HISS+SOC gives orthorhombic Au3Cu5 in Cmmm (+2.4% (001) biaxial strain, out-of-plane dimension fixed) a calculated band-gap energy of 0.00 eV. rVV10 gives rhombohedral CaMgBiCl in R-3m a hole eff. mass (directional harmonic avg.) of 0.271 m_0, an arithmetic mean of the Voigt and Reuss shear moduli of 19.68 GPa, an E_Hill of 50.31 GPa, an elastic constant C11 of 60.66 GPa and an elastic constant C12 of 27.91 GPa. DFT (LDA) predicts that cubic Mg2Sc6N in Fm-3m has an enthalpy of formation of -0.52 eV/atom. DFT (r2SCAN) gives tetragonal Na2AgAsSe4 in I-4 (remark: without LO-TO splitting) a top zone-centre optical mode of 280 cm-1. DFT (r2SCAN) gives Pt3Au2 in P-3m1 (+3% biaxial strain in the (11-20) plane, other dimensions held) a DOS near EF (about ±0.2 eV) of 0.909 states/eV per atom, a strain energy Es of 37.70 meV per atom and a mean biaxial stress (tension positive) of 11.45 GPa. DFT-PBEsol predicts that vacancy-ordered double perovskite Rb2PtBr6 in Fm-3m has a ρ of 5.040 g/cm^3, an average nearest-neighbor distance of 2.739 Å, a unit-cell parameter a of 10.37 Å and an avg. 1NN shell distance (Br site) of 2.474 Å. When it is measured, a = 10.41 Å (K2PtCl6 type, cubic, X-ray powder diffraction). hybrid DFT (HSE06) predicts that L12 Fe3Pt in Pm-3m (+1.2% biaxial strain in the (110) plane) has a DOS near EF (about ±0.2 eV) of 0.319 states/eV per atom, a spin polarization around the Fermi energy of -47.67 % and a maximum local spin moment of 3.313 Bohr magnetons. In the lab, unstrained Fe3Pt (Pm-3m) shows an ordered moment of 2.7 μB (for Fe). DFT-PBEsol predicts that cubic Gd6Ga2CO in Fm-3m has a Hill-averaged Poisson ratio of 0.227, a longitudinal acoustic velocity (polycrystalline average) of 4.290 km/s, a vt (polycrystal) of 2.550 km/s and a Debye temperature from elastic constants of 301.2 K. DFT (r2SCAN) predicts that Y2Ru3Ni in R-3m (on the lattice of Sc2Ru3Ni) has a bulk resistivity × MFP, c direction of 73.23 10⁻¹⁶ Ω m². WC predicts that triclinic ordered Zn0.5Cd0.5N6 in P1 (remark: doubtful: it includes the strain energy of another functional's geometry) has a mixing energy relative to ZnN6 and CdN6 in the C2 structure of 0.471 meV per atom. hybrid DFT (HSE06) predicts that trigonal Zr2TaSiC4 in P3m1 (remark: without LO-TO splitting) has a top zone-centre optical mode of 756 cm-1. DFT-PBEsol gives trigonal Pb2SnSTe2 in P3m1 (P = 3 GPa) an atomic volume of 28.3 A^3/atom. DFT (r2SCAN) gives hexagonal FeGa in P6/mmm a ρ of 7.029 g/cm^3, an average nearest-neighbor distance of 2.498 Å, a unit-cell parameter a of 4.965 Å, a c-axis length of 4.169 Å and an average nearest-neighbor distance at the 6-coordinate Ga site of 2.514 Å. hybrid DFT (HSE06) predicts that tetragonal In2B2P3As in P-4m2 has a bulk modulus B of 100 GPa. SOGGA gives orthorhombic Y3AgAu2Cu3In3 in Imm2 an enthalpy of formation of -0.47 eV/atom. DFT-PBEsol gives V4SiSe8 in F-43m an enthalpy of formation of -0.70 eV/atom.